Simulation summary

oldhamite (calcium sulfide) by r2SCAN meta-GGA → relative permittivity εr (electronic contribution, averaged over directions) 4.585, isotropically averaged refractive index n(λ → ∞) 2.141, linear birefringence (e-ray index minus o-ray index) 0.000
T′-La2PdO4 by DFT (PBE) → cell volume per atom 15.1 A^3/atom; vs experimental value: volume 14.82 Å³/atom (diffraction)
Sb2Te3 (antimony telluride), 2D form, +1.5% biaxial strain in its plane by DFT (PBE) → softest optical mode frequency at q = 0 (negative if unstable) 43.98 1/cm
HfVO4 in I-4m2, -2% biaxial strain in the (001) plane by DFT (PBE) → relative change in the (001) interplanar spacing 2.939 %
Y3TaO7 in Cmcm by WC (remark: doubtful: it includes the strain energy of another functional's geometry) → E_f -3.50 eV atom⁻¹
Zr2N2O in I4/mmm, at 4.5 GPa by DFT (PBEsol) → cell volume per atom 17.1 A^3/atom
HfZrCN in P3m1, +2.4% uniaxial strain along [1-100] by r2SCAN+rVV10 → cell volume per atom 12.4 A^3/atom
MgHgS2 in R3m, +1.5% biaxial strain in the (0001) plane by PET-MAD-S 1.6 (machine-learned potential) (remark: without LO-TO splitting) → highest-frequency Γ mode without LO–TO splitting 329 1/cm
MgB2Br8 in P-3m1 by PBE+D3(BJ) → calculated minimum direct energy gap 2.147 eV
In2Ga2Se3Te in P3m1, -1.6% biaxial strain in the (0001) plane by PBE+D3(BJ) → cell volume per atom 27.6 A^3/atom
Co2Cu3Al in Fd-3m by DFT (PBE) → largest atomic spin magnetic moment 0.740 μ_B
Ta2MoSi6 in C222 by DFT (PBEsol) → N(E) within ~0.2 eV of EF 0.310 states/eV per atom
NaNO2 (sodium nitrite) in Imm2, +2% uniaxial strain along [010], other dimensions held by SCAN → electron effective mass 3.12 mₑ
AlAsO4 (aluminum arsenate) in P3221 by SevenNet-l3i5 (machine-learned potential) → E_f -1.98 eV atom⁻¹; vs experimental value: formation enthalpy -1431.1 kJ/mol, or -2.4721 eV/atom (298.15 K)
Pd2InGe in Pmn21 by PET-OMAD-S (machine-learned potential) → E_f -0.51 eV atom⁻¹
wurtzite indium nitride in P63mc, at 3 GPa by DFT (PBEsol) (remark: without LO-TO splitting) → highest-frequency Γ mode without LO–TO splitting 578 1/cm; vs experimental value: InN (F-43m): highest zone-centre phonon 457 cm⁻¹ (film, Raman scattering)
Pd2CuAl in P-6m2, at 4 GPa by DFT-LDA → N(E) within ~0.2 eV of EF 0.474 states/eV per atom
Sc4InYN6 in Cm by PET-OMAD-S (machine-learned potential) → softest optical mode frequency at q = 0 (negative if unstable) 118.7 1/cm
CuCoAl2 in Fm-3m by r2SCAN meta-GGA → cell volume per atom 12.1 A^3/atom
BaSr2Sn3O9 in P-3m1 by MACE-MPA-0 (machine-learned potential) → Hill-averaged shear modulus GH 79.54 GPa, Young's modulus E in the Hill approximation 199.8 GPa, elastic stiffness constant C11 242.0 GPa, elastic stiffness constant C12 85.98 GPa, elastic stiffness constant C13 83.14 GPa, elastic stiffness constant C33 240.9 GPa
InSc2BN4 in I-4m2 by DFT (PBE) → electron effective mass 0.60 mₑ
TaWCo6 in P-6m2, spins alternating (0001) planes by DFT (PBEsol) → magnetic moment per atom 0.00 μ_B/atom
AlNbC2 in P-6 by PET-OMat-S (machine-learned potential) → softest optical mode frequency at q = 0 (negative if unstable) 25.42 1/cm
CoNi3Sn4 in P2/m by DFT-LDA → N(E) within ~0.2 eV of EF 0.557 states/eV per atom
Ru3RhCo2Al6 in Cm, -3.6% biaxial strain in the (001) plane by TPSS → cell volume per atom 12.1 A^3/atom
CoPt in P63/mmc by DFT (PBE) (remark: doubtful: it includes the strain energy of another functional's geometry) → E_f -0.03 eV atom⁻¹; vs experimental value: CoPt (P4/mmm): formation enthalpy -26.8 kJ/mol (ordered)
Mn3Fe2Ni in Pmm2 by DFT (PBEsol) (remark: doubtful) → N(E) within ~0.2 eV of EF 1.088 states/eV per atom, spin polarization near the Fermi level 22.59 %, largest atomic spin magnetic moment 1.746 μ_B
ordered MgSe0.25Te0.75 in P-4m2, -0.75% biaxial strain in the (100) plane by DFT (PBEsol) → softest optical mode frequency at q = 0 (negative if unstable) 41.57 1/cm
ordered In0.5Al1.5O3 in R3 by DFT (PBEsol) → electron effective mass 0.36 mₑ
ZrS2, sheet, +4% uniaxial strain along a shortest lattice vector by HSE06 hybrid DFT → calculated band gap 2.12 eV
BaPSe3 in P21/c, +1.6% uniaxial strain along [001] by DFT (PBE) → directionally averaged hole effective mass (harmonic mean) 1.141 mₑ, strain energy Es 0.746 meV per atom, uniaxial stress σ (positive in tension) 0.503 GPa
Sn5CdO6 in Pmm2, +0.5% biaxial strain in the (001) plane by PBE+D3(BJ) (remark: doubtful) → N(E) within ~0.4 eV of EF 0.126 states/eV per atom